Simulation summary

Nb3P (space group P4_2/n, #86) by RPBE//rev-vdW-DF2 (remark: not checked against measurements) -> heat of formation (from solid Nb and black phosphorus) -0.66 eV per atom
C11b MoSi2 by optB88-vdW//rev-vdW-DF2 in VASP -> heat of formation -0.34 eV per atom [expt.: formation enthalpy = -31.48 kcal/mol (298 K)]
beta-Nb2N (space group P-31m) by RPBE//rev-vdW-DF2 (remark: not checked against measurements) -> heat of formation -0.81 eV per atom [expt.: formation enthalpy = -255.6 kJ/mol (298.15 K, combustion bomb calorimetry)]
delta-Al3Pd2 by rev-vdW-DF2 (remark: counts from a falsely ferromagnetic state of an element) -> heat of formation -0.77 eV per atom
rock salt HfN (space group Fm-3m, #225) by r²SCAN+rVV10//rev-vdW-DF2 (remark: not checked against measurements) -> heat of formation -1.97 eV per atom [expt.: formation enthalpy = -88.2 kcal/mol (B1, 298 K)]
NbC (space group Fm-3m) by r2SCAN meta-GGA -> heat of formation -0.69 eV per atom [expt.: formation enthalpy = -0.7198 eV/atom (298 K)]
Sc7Cl10 (space group C2/m, #12) by RPBE//rev-vdW-DF2 (remark: not checked against measurements; has imaginary modes; open d shells are described poorly without a U) -> heat of formation -1.64 eV per atom
MoF5 (space group C2/m, #12) by rev-vdW-DF2 (remark: not checked against measurements; has imaginary modes; open d shells are described poorly without a U) -> heat of formation -2.53 eV per atom [expt.: formation enthalpy = -1387.4 kJ/mol (monoclinic, 298 K)]
HfI3 (space group P63/mcm) by r²SCAN+rVV10//rev-vdW-DF2 (remark: not checked against measurements; has imaginary modes) -> heat of formation (from solid Hf and I₂ gas) -1.30 eV per atom
cubic NiP2 (space group Pa-3) by optB88-vdW//rev-vdW-DF2 (remark: not checked against measurements) -> heat of formation (from solid Ni and black phosphorus) -0.39 eV per atom
Pd5B2 (space group C2/c) by r²SCAN+rVV10//rev-vdW-DF2 (remark: not checked against measurements; counts from a falsely ferromagnetic state of an element) -> heat of formation -0.27 eV per atom [expt.: formation enthalpy = -179.3 kJ/mol (Mn5C2 type)]
AlNi3 (space group Pm-3m, #221) by RPBE on rescaled r²SCAN geometries (remark: run without spin, though r2SCAN would give the crystal moments) -> heat of formation -0.42 eV per atom [expt.: formation enthalpy = -153 kJ/mol (298 K, Knudsen effusion mass spectrometry)]
Ni2Al3 (space group P-3m1) by r2SCAN meta-GGA -> heat of formation -0.65 eV per atom [expt.: formation enthalpy = -282.6 kJ/mol, or -0.5858 eV/atom (δ)]
Nb2Al (space group P42/mnm) by optB88-vdW//rev-vdW-DF2 -> heat of formation -0.28 eV per atom
WOI3 (space group Pnnm) by RPBE//rev-vdW-DF2 (remark: not checked against measurements; open d shells are described poorly without a U) -> heat of formation (from solid W and O₂ gas and I₂ gas) -0.61 eV per atom
ZrB12 (space group Fm-3m) by r²SCAN+rVV10//rev-vdW-DF2 (remark: not checked against measurements) -> heat of formation -0.23 eV per atom